Within PET-OMAD-S (machine-learned potential), Pb4Sn4Se2Te5S (C2/m) (remark: doubtful: the cell and its end members may not have kept one structure) is found to have an energy of mixing ΔE_mix (reference states: Pb₂Sn₂SeTe₃ and Pb₂Sn₂SeS₃, both in space group Cmmm) of 4.872 meV per atom.
Within TM, the (110) surface of InPdBa (P2₁3, No. 198) (10.1 Å film) is found to have a near-Fermi-level density of states (DOS, window half-width ≈ 0.2 eV) of 0.694 states/eV per atom.
Bi₂SnBa (Cmcm, No. 63) was studied in MACE-MPA-0 (machine-learned potential) (remark: without LO-TO splitting), where its highest Γ-point phonon frequency equals 99 cm⁻¹.
A neutral interstitial H atom in CuPd₃O₆ (R3, No. 146) (40-atom cell) was studied in LDA, where its near-Fermi-level density of states (DOS, window half-width ≈ 0.4 eV) equals 0.535 states/eV per atom.
Within optB86b-vdW, vanadium-site W in V₂Ti₂GeSi (P4mm, No. 99) (1 in 8) (remark: doubtful: it includes the strain energy of another functional's geometry) is found to have a substitution energy E_sub of 0.52 eV.
Within HSE06, Si substituting for Sn in Sr2SnO4 (P42/ncm) (1 in 4) is found to have a calculated largest Eg near the Fermi energy of 4.649 eV and a calculated occupied-unoccupied gap of 4.649 eV. When undoped Sr2SnO4 (Cmce) is measured, the optical gap is 4.6 eV (roughly, at an unstated temperature, by optical absorption).
Within HSE12s, the (010) surface of SrSiO₃ (Pna2₁, No. 33) (16.9 Å film) is found to have an E_vac − E_CBM of 1.21 eV.
Within rev-vdW-DF2, a neutral Se-on-S antisite in TiHfS₂Se₂ (P2/m, No. 10) (24-atom cell) is found to have a near-Fermi-level density of states (DOS, window half-width ≈ 0.4 eV) of 0.247 states/eV per atom.
Within PBEsol, PbCo₄Mn₂Sb (P4/mmm, No. 123) is found to have a net magnetic moment μ of 1.38 μB/atom.
Within vdW-DF2, Ge-site As in Co₇Ti₄Ge₆ (Im-3m, No. 229) (1 in 12) is found to have a near-Fermi-level density of states (DOS, window half-width ≈ 0.4 eV) of 0.848 states/eV per atom.
The (11-20) surface of CaNiO3 (R-3c) (5.3 Å film) was studied in r2SCAN, where its valence band maximum below the vacuum level equals 5.94 eV.
Within AM05, the (100) surface of Ag₃MnSe₄ (I-42m, No. 121) (11.7 Å film) is found to have a net magnetic moment μ of 0.27 μB/atom.